Computed values

crystal  symmetry  system  method  remark  result  lab value
ZnPbF6  R-3  +2% uniaxial strain along [1-100]  DFT-HSE06  -  unit cell dimension c 14.09 Å; mass per unit volume 5.211 g/cc; average nearest-neighbour interatomic distance 2.035 Å; shortest Pb nearest-neighbour distance 2.063 Å; d_max from Pb to its first coordination shell 2.065 Å; mean transverse strain ε_trans -0.070 %  unstrained ZnPbF6 (R-3): a = 5.21, c = 14.15 Å (diffraction)
LuGaO3  R32  -  DD-RSH-CAM+SOC  -  calculated band gap 6.35 eV  -
AlAuSc2  P4/mmm  -  LAK  -  density of states within about 0.2 eV of the Fermi energy 0.496 states/eV per atom; mean Fermi speed 4.689 10⁵ m/s  -
Ga2Ca3O6  I4/mmm  -  DFT-r2SCAN  without LO-TO splitting  ω_max(Γ) 702 cm^-1  -
Zn3Cd2Te5  R3m  -  DFT-PBEsol  -  calculated band gap 0.77 eV  Cd0.4Zn0.6Te (alloy, zinc blende, F-43m): optical gap 1.7 eV (film, direct; thermally evaporated, annealed at 400 C in Ar, UV-VIS-NIR spectroscopy)
NbSi4C5  Imm2  -  DFT-r2SCAN  -  average volume per atom 11.0 Å³/atom  -
Zn2Mg2La  I4/mmm  at the lattice parameters of SrMg2Zn2  DFT (LDA)  -  density of states within about 0.2 eV of the Fermi energy 0.909 states/eV per atom  -
stannite-type SnZnCu2S4  -  -  DFT-PBEsol  -  average lattice thermal conductivity at 300 K 13.24 W/mK; lattice thermal conductivity perpendicular to the c axis at 300 K 13.73 W/mK; lattice thermal conductivity in the c direction at 300 K 12.27 W/mK; Tr(κL)/3 at 300 K with zero isotopic mass variance 13.53 W/mK  thermal conductivity 3 W/(m K) (300 K, measured total conductivity of a poor electrical conductor)